First-principles data

DFT (r2SCAN) predicts that TaPd2 (space group Immm) has a cell length a of 2.881 Å, a unit-cell edge length b of 3.8335 Å and a c-axis length of 8.4477 Å. In the lab, it shows a = 2.896, b = 3.79, c = 8.397 Å (diffraction, on the paper's own axes). optB88-vdW//rev-vdW-DF2 gives Ni(CH3NC(CH3)NCH2) on the Al/Ni-terminated NiAl(110) surface (remark: the same calculation in rev-vdW-DF2 missed its lab check) a formation energy taking Ni(s), CH4(g), NH3(g) and H2(g) as the reference states of 4.45 eV.